DFT results

ordered Mg0.5Zn0.5O (No. 156), P3m1-type order, 50% pairs of dissimilar atoms / HSE06 hybrid DFT / calculated band gap: 3.40 eV; vs measured: Mg0.5Zn0.5O (alloy, P63mc): band gap 4.5 eV (film)
Hf2ZrSSe5 (No. 156) / MACE-MPA-0+D3(BJ) (machine-learned potential) / shear modulus (VRH average): 23.91 GPa / polycrystalline Young's modulus (Hill): 57.43 GPa / c11: 116.9 GPa / c12: 17.30 GPa / c13: 6.49 GPa / c33: 37.64 GPa
AlBNP (Pmm2) / PET-OMat-S (machine-learned potential) (remark: doubtful: it relaxed to a cell whose proportions differ from the given one's by over 8%) / ΔEf: -0.35 eV/atom
AuAg (P-6m2) / GGA-PBE / electronic density of states near the Fermi level (within about 0.2 eV): 0.296 states/eV per atom
cubic ZrO2 (No. 225) / PBE+SOC / calculated band gap: 3.31 eV; vs measured: band gap 5.8 eV (cubic fluorite, indirect)
ScBiAl2O6 (R32) / GGA-PBE / calculated smallest direct gap: 2.510 eV
CsTlIBr (No. 123) / GGA-PBEsol / calculated band gap: 2.75 eV
lithium beryllium phosphide LiBeP (No. 129) / GGA-PBE / bulk modulus K: 63 GPa
ordered Cr2S1.5Se1.5 (No. 146) / r2SCAN meta-GGA / length of lattice vector a: 6.112 Å / unit-cell edge length c: 17.23 Å / calculated density: 4.835 g/cm^3 / mean NN distance: 2.437 Å / smallest first-neighbour distance of selenium: 2.492 Å / longest Se–neighbour distance in the first coordination sphere: 2.540 Å
Ca2PbZrO6 (Fm-3m) / GGA-PBEsol / calculated density: 5.544 g/cm^3 / mean NN distance: 2.224 Å / length of lattice vector a: 8.285 Å / mean distance between the calcium site and the 12 closest atoms: 2.929 Å
scandium gallium oxide ScGaO3 (No. 12) / GGA-PBEsol / calculated density: 4.595 g/cm^3 / mean NN distance: 1.889 Å / length of lattice vector a: 12.80 Å / b lattice parameter: 3.165 Å / unit-cell edge length c: 5.942 Å / interaxial angle β in the conventional cell: 102.3 °
gold nickel sulfide AuNiS2 (No. 166) / GGA-PBEsol / calculated density: 7.934 g/cm^3 / mean NN distance: 2.266 Å / length of lattice vector a: 3.334 Å / unit-cell edge length c: 20.85 Å / mean distance between the nickel site and the 6 closest atoms: 2.254 Å
Sc3Fe2AlO9 (Cmmm) / LAK / total magnetic moment per atom: 0.51 μ_B/atom
ZrTiSi2 (P21/m), -0.5% biaxial strain in the (010) plane / GGA-PBEsol / electronic density of states near the Fermi level (within about 0.2 eV): 0.297 states/eV per atom
hafnium titanium oxide Hf2TiO6 (No. 139), 8 GPa / MACE-MPA-0 (machine-learned potential) / mean atomic volume: 10.1 Å3/atom
Ge3SnZr2O9 (Cmmm), at 12 GPa / r2SCAN meta-GGA / length of lattice vector a: 5.766 Å / b lattice parameter: 17.00 Å / unit-cell edge length c: 3.896 Å / calculated density: 5.765 g/cm^3 / mean NN distance: 2.044 Å / mean distance between the germanium site and the 12 closest atoms: 2.787 Å
NaCl-type CeO, -1.5% biaxial (111) strain at constant perpendicular cell length / SevenNet-0 (machine-learned potential) (remark: without LO-TO splitting) / ω_max(Γ): 288 cm⁻¹
NbRhCoAg intermetallic (No. 47), +3% biaxial (001) strain at constant perpendicular cell length / r2SCAN meta-GGA / calculated band gap: 0.00 eV
LiSrN (P42/mmc) / PET-MAD-S 1.6 (machine-learned potential) / shear modulus (VRH average): 30.98 GPa / polycrystalline Young's modulus (Hill): 78.34 GPa / c11: 115.1 GPa / c12: 19.23 GPa / c13: 30.69 GPa / c33: 107.1 GPa
barium hafnium zirconium oxide Ba3Hf2ZrO9 (No. 164) / GGA-PBEsol / CBM effective mass: 0.47 m₀
ordered Al0.25Ga0.75P0.5Sb0.5 (No. 8) / SevenNet-l3i5 (machine-learned potential) (remark: doubtful: it includes the strain energy of another functional's geometry) / ΔEf: 0.00 eV/atom
MgCd2HgSe4 (Pmm2) / GGA-PBE / mean atomic volume: 29.3 Å3/atom
titanium tin sulfide TiSnS4 (No. 164) / PBE+D3(BJ) / calculated band gap: 0.28 eV
ordered BiSbSe0.5Te2.5 (No. 8) / PBE+D3(BJ) / mean atomic volume: 31.8 Å3/atom